Computed values

PBEsol predicts that SrCuCrS3 [P21/m] (spins parallel) has a unit-cell parameter a of 7.322 Å, a length of lattice vector b of 3.704 Å, a lattice parameter c of 8.439 Å, a density of 4.550 g/cm^3 and an average nearest-neighbor distance ⟨d_NN⟩ of 2.419 Å.
PBEsol predicts that BaTeP2O8 [C2/m] (remark: doubtful) has a hole eff. mass (directional harmonic avg.) of 3.283 m0.
PBEsol gives MoIrCo5Al [Amm2] (ε_biax = -1.5% in the (100) plane) a strain energy per atom of 9.293 meV atom⁻¹ and an average in-plane stress (σ_xx + σ_yy)/2 (tensile > 0) of -8.568 GPa.
PBEsol predicts that BaSrNb4O12 [P2/m] (-2.4% biaxial strain in the (100) plane) has an average electron effective mass of 1.09 m0.
r2SCAN predicts that AgAuGa2Se4 [Ama2] has an atomic volume of 25.0 Å³ per atom.
HSE06 predicts that alpha-Na2UO4 (+3% [010]/[100] shear strain) (remark: doubtful) has an average electron effective mass of 7.26 m0.
GW (G0W0 from HSE06) predicts that Ag3AuZn2O8 [P-1] (on the lattice of Ag3AuCd2O8) has a calculated band-gap energy of 2.50 eV.
HISS gives Xe [P63/mmc] (pressure: 4 GPa) a calculated minimum direct band gap of 8.123 eV. Measurements on Xe (Fm-3m) at ambient pressure find a band gap of 9.28 eV (experimental value quoted from Haensel et al.).